Q: What does PBEsol give for TaBi2SbO10 (P4mm)?
A: The volume is 20.8 Å^3/atom.

Q: What does LDA (VWN) give for a 2D form of iron(II) bromide (FeBr2)?
A: The net spin moment is 1.33 μB per atom.

Q: What does PET-OMAD-S (machine-learned potential) give for a 2D form of zirconium disulfide (ZrS2) (remark: without LO-TO splitting)?
A: The highest Γ-point phonon frequency is 337 cm⁻¹.

Q: What does Stillinger-Weber (force field) give for Cd6S3Se2Te (P31m)?
A: The elastic constant C44 is 30.63 GPa.

Task: estimate the PBE result for omega-phase titanium (+1.6% (11-20) biaxial strain) (remark: without LO-TO splitting).
Answer: highest Γ-point phonon frequency 207 cm⁻¹

Task: estimate the PET-OMAD-S (machine-learned potential) result for Ti2CuAl (P4/mmm) (+1% biaxial strain in the (001) plane).
Answer: E_strain 0.698 meV atom⁻¹ and ⟨σ∥⟩ (tension positive) 0.789 GPa

Task: estimate the PBE result for 4H-silicon carbide (P63mc) (+0.8% (0001) biaxial strain) (remark: without LO-TO splitting).
Answer: highest Γ-point phonon frequency 887 cm⁻¹
Measurements on unstrained SiC (3-layer polytype, F-43m) find a highest zone-centre phonon of 795 cm⁻¹ (Raman).

Task: estimate the HSE06@PBE result for K2NiF4-type Ba2ZrO4.
Answer: calculated bandgap 4.97 eV

Task: estimate the PBE+D3(BJ) result for AgInCl4 (C2/m) (-0.75% (100) biaxial strain).
Answer: E_strain 0.643 meV atom⁻¹ and ⟨σ∥⟩ (tension positive) -0.453 GPa

Task: estimate the PBE result for Li2IrOsO6 (R-3) (-3% (0001) biaxial strain).
Answer: density of electronic states g(E) within roughly 0.2 eV on either side of the Fermi level 0.444 states/eV per atom, E_strain 13.38 meV atom⁻¹ and ⟨σ∥⟩ (tension positive) -6.902 GPa

Task: estimate the RPBE result for cubic ZrO2 (Fm-3m).
Answer: harmonic mean of the directional hole effective masses 0.703 m₀

Q: What does MACE-MPA-0 (machine-learned potential) give for KScHf2O6 (P4/mmm) (remark: without LO-TO splitting)?
A: The highest Γ-point phonon frequency is 855 cm⁻¹.

Q: What does SevenNet-l3i5 (machine-learned potential) give for cobalt monoboride (CoB) (Pnma) (uniaxial strain ε = -3.6% along [100])?
A: The E_strain is 7.568 meV atom⁻¹ and the axial stress under uniaxial loading (tensile positive) is -8.783 GPa.

Task: estimate the PBE result for MgY4ScIr2 (R-3m).
Answer: heat of formation -0.36 eV atom⁻¹

Q: What does PBEsol give for γ-Nb4N3 (I4/mmm)?
A: The heat of formation is -1.21 eV atom⁻¹.

Q: What does SevenNet-0 (machine-learned potential) give for WTi3Si2Ge2 (Pm) (remark: doubtful: it relaxed to a cell whose proportions differ from the given one's by over 8%)?
A: The volume is 15.9 Å^3/atom.